DFT results

* Fe2Co, thin (010)-oriented layer, thickness ≈ 8 Å, indexed as {110} in the underlying cubic cell, Ru substituted for the outermost Fe: LDA magnetization M 1.3 μB per atom
* Ni (Fm-3m), (111) surface, 12.2 Å film: LDA magnetization M 0.6 μB per atom
* bcc Fe(110) surface, 9.9 Å thick film: AM05 magnetization M 2.3 μB per atom
* Fe2CoNi (P4/mmm): GGA-PBE magnetization M 2.0 μB per atom
* HfVO4(110) surface (I41md), 4.7 Å thick film: GGA-PBE magnetization M 0.2 μB per atom
* Cr4O4BrCl3, nanosheet: r²SCAN magnetization M 1.0 μB per atom
* Cu, thin (111)-oriented layer, roughly 10 Å in thickness, outermost Cu sites occupied by Ni: r²SCAN magnetization M 0.3 μB per atom
* CuInSnO4 (Imma): vdW-DF-cx magnetization M 0.0 μB per atom
* Hf2TiNbO8 (I-4m2): GGA-PBE magnetization M 0.1 μB per atom
* CoCuAl2(110) surface (P4/mmm), 10.1 Å thick film: LDA magnetization M 0.0 μB per atom
* MnNiCl2I2 (Cm): LDA magnetization M 1.1 μB per atom
* VMnCrAlO6 (R3): HSEsol magnetization M 0.9 μB per atom
* Heusler Co2FeSi(110) surface, 6.0 Å thick film: GGA-PBE magnetization M 1.2 μB per atom
* Co3Cu2(001) surface (Immm), 6.3 Å thick film: GGA-PBE magnetization M 1.0 μB per atom
* CrAs (Pnma), (100) surface, 11.2 Å film: r²SCAN (remark: doubtful: the cells may differ in a second way, such as a distortion that only some of them made, so their differences needn't come from the stated change) magnetization M 1.5 μB per atom
* fcc Co: r²SCAN magnetization M 1.9 μB per atom; vs lab value: saturation moment per atom = 1.7 μB (fcc, bulk phase value)
* CeRuPO (P4/nmm): GGA-PBEsol magnetization M 0.1 μB per atom; vs lab value: net moment = 0.107 μB/atom (the saturation moment along c, smaller than in the basal plane, at 2 K, by magnetisation measurements, on a single crystal)
* Ni6CuAu5 (Pmm2): GGA-PBEsol (remark: doubtful) magnetization M 0.2 μB per atom
* FeF2(001) surface (P42/mnm), 4.2 Å thick film: GGA-PBEsol (remark: not the ground state) magnetization M 1.3 μB per atom
* VPt3 (Pm-3m), (111) surface, 6.7 Å film: GGA-PBE magnetization M 0.3 μB per atom
* RhCo2Pt3(101) surface (P4/mmm), 10.6 Å thick film: GGA-PBE magnetization M 0.9 μB per atom
* Ni2Ga2S4BrCl3, nanosheet: GGA-PBEsol magnetization M 0.0 μB per atom
* PdFe3 (Fm-3m), (110) surface, 8.3 Å film: rVV10 magnetization M 2.2 μB per atom
* CoPtPd4Ni2 (R3m): WC magnetization M 0.5 μB per atom